First-principles data

- Nb$_5$VW$_4$ (P4/mmm), (101) face, t$_{film}$ = 9.4 Å: PBEsol density of states within about 0.2 eV of the Fermi energy 1.031 states/eV per atom
- Ta$_5$Ti$_3$C$_8$ (C222), neutral Ti antisite on the Ta site (site 2 of 4), 32-atom supercell: HISS density of states within about 0.4 eV of the Fermi energy 0.224 states/eV per atom
- Fe$_3$Pt$_2$Ni$_3$ (Pmmm), neutral Ni-site vacancy (next to 4 Fe, 4 Ni and 4 Pt), 32-atom cell, chemical potentials of the pure elements: BEEF-vdW (remark: doubtful: it includes the strain energy of another functional's geometry) formation enthalpy 1.33 eV
- Mn2PtGe (P4/mmm): optPBE-vdW density of states within about 0.4 eV of the Fermi energy 0.849 states/eV per atom, spin polarisation in the vicinity of the Fermi level -32.80 %, largest atomic spin magnetic moment 3.055 μB
- Pt$_2$PdNi$_4$ (R3m), (11$\bar{2}$0) face, t$_{film}$ = 5.3 Å: r2SCAN specific surface energy 2.06 J/m^2
- LaGa6 (P4/nbm): r2SCAN cell length a 6.085 Å, length of lattice vector c 7.691 Å [experiment: a = 6.104, c = 7.705 Å (X-ray diffraction)]
- Nb2Co3Zn2 (R-3m): HSE06 density of states within about 0.2 eV of the Fermi energy 0.372 states/eV per atom, spin polarisation in the vicinity of the Fermi level 6.78 %, largest atomic spin magnetic moment 1.834 μB
- Co$_2$Ag$_3$Cu$_2$ (Cm): r2SCAN density of states within about 0.4 eV of the Fermi energy 0.532 states/eV per atom, spin polarisation in the vicinity of the Fermi level -50.84 %, largest atomic spin magnetic moment 2.004 μB
- Ba$_2$Ag$_2$NiO$_2$Se$_2$ (I4/mmm): PBEsol+DMFT long-time d-shell moment in the paramagnet (maximum over sites) 1.653 μB, instantaneous d-shell moment (maximum over sites) 1.737 μB
- BiSbTe$_3$ (C2/m), P dopant on a Te site (next to 4 Te), dopant: P, 8.33%: sX-LDA density of states within about 0.4 eV of the Fermi energy 0.304 states/eV per atom
- Fe$_{10}$SnPb (C2/m): SOGGA (remark: doubtful: it includes the strain energy of another functional's geometry) formation energy per atom 0.14 eV atom⁻¹
- Ca4MgIn3 (R-3m), Hg substituting for In (14-fold site), 1 in 12: r²SCAN+SOC density of states within about 0.4 eV of the Fermi energy 0.460 states/eV per atom
- Ti$_3$GaN$_2$ (P6$_3$/mmc), neutral B interstitial, 48-atom supercell: r²SCAN+rVV10 density of states within about 0.4 eV of the Fermi energy 0.415 states/eV per atom
- Cs$_2$SiH$_6$ (P$\bar{3}$m1), neutral Si-site vacancy, 54-atom cell, chemical potentials of the pure elements: HSE06 (remark: doubtful: it includes the strain energy of another functional's geometry) formation enthalpy 2.02 eV
- CrV$_2$MoO$_6$ (R3), Al dopant on a Mo site, substitution level 1/4: HSE06 (remark: not the ground state; doubtful) calculated maximum gap around the Fermi energy 2.098 eV, calculated energy separation between the highest filled and lowest empty states 2.098 eV, cell spin magnetic moment 19 μB, largest atomic spin magnetic moment 2.818 μB
- YZr$_3$N$_4$ (Pm$\bar{3}$m), Hf dopant on a Zr site, substitution level 1/12: PBEsol density of states within about 0.4 eV of the Fermi energy 0.289 states/eV per atom
- CsNaHgS2 (C2/m), neutral H interstitial, 30-atom cell: LDA cell spin magnetic moment 0.968 μB, largest atomic spin magnetic moment 0.195 μB
- Co$_2$NiAl (I$\bar{4}$m2), (100) face, t$_{film}$ = 9.1 Å: LDA specific surface energy 2.77 J/m^2
- Ra$_2$LaOsO$_6$ (Fm$\bar{3}$m), (110) face, t$_{film}$ = 6.1 Å: HSE06 (remark: not the ground state) electron affinity χ 2.28 eV
- Zr$_2$Zn$_3$ (P4/mbm), neutral Zn-site vacancy (9-fold site), 30-atom supercell: vdW-DF2 density of states within about 0.4 eV of the Fermi energy 0.643 states/eV per atom
- NbNi$_2$ (I4/mmm), (001) face, t$_{film}$ = 3.9 Å: PBEsol work function Φ 5.02 eV
- MnCu$_3$Te$_4$ (P$\bar{4}$3m), neutral O interstitial, 32-atom cell, chemical potentials of the pure elements: PBEsol formation enthalpy 0.43 eV
- Sc$_3$Ru$_2$Au (P4/mmm): r2SCAN cell length a 3.267 Å, length of lattice vector c 9.673 Å, theoretical density 8.588 g/cm3, average nearest-neighbor distance 2.772 Å, shortest interatomic distance 2.724 Å
- FePt$_3$ (P6$_3$/mmc), (0001) face, t$_{film}$ = 8.9 Å: MEAM (force field) specific surface energy 2.05 J/m^2